Crystal	Space group	Case	Method	Result	lab value
Ga2AlPAs2	P3m1	at 4 GPa	v2-sregTM	theoretical direct gap E_g,dir 1.789 eV	-
Al2SiTe	I-42d	+2.25% shear strain between [001] and [100]	PBEsol+D3(BJ)	theoretical direct gap E_g,dir 0.949 eV	-
Cs5AuCl4	I4/mmm	-	AM05	theoretical direct gap E_g,dir 2.749 eV	-
NaLiSeO4	I-4	-	hybrid DFT (HSE06)	theoretical direct gap E_g,dir 6.394 eV	-
ordered Zn0.25Hg0.75Te	R3m	on the lattice of ZnCd3Te4	HSE12s	theoretical direct gap E_g,dir 0.386 eV	-
MgZn2Se3	Cmc21	-	DSH	theoretical direct gap E_g,dir 3.514 eV	-
Sr2ThS4	Cmmm	-	DD-RSH-CAM+SOC	theoretical direct gap E_g,dir 4.450 eV	-
AgAlS2	P3m1	-0.8% biaxial strain in the (11-20) plane	hybrid DFT (HSE06)	theoretical direct gap E_g,dir 3.050 eV; strain energy 1.286 meV/atom; mean in-plane stress σ_∥ (positive = tensile) -1.381 GPa	unstrained AgAlS2 (I-42d): band gap 3.13 eV (single crystal, room-temperature gap)
pyrite-type magnesium peroxide	-	+3% uniaxial strain along [001], other dimensions held	WC	theoretical direct gap E_g,dir 3.683 eV	MgO2 (Pa-3): optical gap 4.41 eV (nanostructure, UV-Vis absorption)
ordered BeMgSe1.5Te0.5	R3m	+1% uniaxial strain along [1-100]	r2SCAN+SOC	theoretical direct gap E_g,dir 1.470 eV	-
LiScPtSi	F-43m	+2% biaxial strain in the (001) plane	DSH	theoretical direct gap E_g,dir 1.761 eV	-
InPS3Se	P1	-3% uniaxial strain along [001]	GW (G₀W₀@HSE06)	theoretical direct gap E_g,dir 3.921 eV	-